Calculated properties

PBE0 predicts that Li3YAs2 (space group P-3m1) has a volume of 17.3 Å³/atom. PET-OMat-S (machine-learned potential) gives strontium digallide (space group P6/mmm) a volume of 26.4 Å³/atom. HSE06 gives InSbTe2 (space group C2/m) a volume of 32.2 Å³/atom. GGA-PBEsol predicts that antifluorite sodium selenide has a volume of 26.0 Å³/atom. Experimentally, it has a volume of 26.31 Å³/atom (diffraction). r2SCAN+rVV10 gives Cd4S3Se (space group R3m) a volume of 25.8 Å³/atom. HSE06+D3(BJ) predicts that Sr4Te2Br3Cl (space group Cm) has a volume of 32.9 Å³/atom. r²SCAN gives Mg4Mn4SiGe3 (space group I4mm) a volume of 17.3 Å³/atom. MACE-MPA-0 (machine-learned potential) gives Zn2In3 (space group P-3m1) (remark: doubtful: it relaxed to a cell whose proportions differ from the given one's by over 8%) a volume of 23.8 Å³/atom. r²SCAN gives Y3Mg (space group Pm-3m) a volume of 30.6 Å³/atom. MACE-MPA-0 (machine-learned potential) predicts that zinc-blende magnesium selenide (space group F-43m) (under biaxial strain of +2.4% in the (111) plane) has a volume of 27.9 Å³/atom. SCAN+rVV10 predicts that ZrPtSSe3 (space group P3m1) (under biaxial strain of +0.75% in the (0001) plane) has a volume of 23.1 Å³/atom. HSE06 gives PdCuIn2 (space group Fm-3m) a volume of 17.2 Å³/atom.